Be2RbF5 (space group #5) was studied in HSE06 hybrid DFT, where its volume equals 15 Å³/atom. In the lab, Be2RbF5 (P1) shows a volume of 14.31 Å³/atom (diffraction).
Within r2SCAN meta-GGA, Sc6Y2C (space group #225) is found to have a density of states within about 0.2 eV of the Fermi level of 1.696 states/eV per atom.
InAl2P2Bi (space group #156) was studied in PET-OMAD-S (machine-learned potential), where its volume equals 25 Å³/atom.
GaAuSe2O8 (space group #12) was studied in HSE06 hybrid DFT, where its volume equals 16 Å³/atom.